Ti-Mn-Al compound TiMnAl (Cmcm, No. 63) by r²SCAN => maximum local moment m$_{max}$ 3.08 μB, saturation magnetization 0.46 T, spin polarization ratio at the Fermi energy (absolute value) 30 %, energy of the lowest non-ferromagnetic order relative to the ferromagnetic state 21 meV per magnetic atom
type-II clathrate Ge by r2SCAN+rVV10 => magnetization M 0.00 Bohr magnetons per atom
Lu2ZnGa2O7 (P63mc) by r²SCAN => shear elastic modulus 72 GPa, Young's modulus 192 GPa
Te$_{3}$SO$_{12}$ (P$\bar{1}$, No. 2) by r²SCAN => atomic volume 12.4 Å³ per atom
titanium mercury boride Ti$_{9}$Hg$_{2}$B$_{16}$ (P$\bar{3}$m1, No. 164) by r²SCAN => computed E$_{g}$ 0.00 eV
CdTiO3 (Pnma), (121) surface by r²SCAN => surface energy 1.12 J/m2
Cu6Sn5 (C2/m) by GGA-PBEsol => shear elastic modulus 40 GPa, Young's modulus 104 GPa [experimental value: Cu6Sn5 (C2/c): shear modulus = 32.68 GPa (293 K, from Young's modulus and Poisson's ratio measured in compression); Cu6Sn5 (phase not stated): Young's modulus = 120 GPa]
Bi$_{2}$SeS$_{2}$ (R$\bar{3}$m, No. 166) by r2SCAN+rVV10 => shear elastic modulus 21 GPa, Young's modulus 52 GPa
Er-Pt-Ga compound Er$_{2}$Pt$_{9}$Ga$_{3}$ (C2/c, No. 15), (010)-oriented surface by RPBE => DFT (RPBE) adsorption energy for O* 0.41 eV, energy of adsorption of CO (GGA-RPBE) -1.25 eV, RPBE adsorption energy of O relative to that of CO 1.65 eV
Al$_{2}$CuPN$_{4}$ (Pmc2$_{1}$, No. 26) by r²SCAN => B$_{0}$ 216 GPa
molybdenum iron silicide Mo$_{17}$FeSi$_{36}$ (P4/mmm, No. 123) by r²SCAN => crystal density 6.24 g cm⁻³, energy above the lowest-energy combination of other phases 22 meV atom⁻¹, cohesive energy (E$_{coh}$) 5.41 eV per atom, Fermi-level density of states 0.07 per eV per atom
Er-Pt compound ErPt (Cmcm, No. 63) by r²SCAN => crystal density 14.15 g cm⁻³, energy above the lowest-energy combination of other phases 10 meV atom⁻¹, Fermi-level density of states 0.61 per eV per atom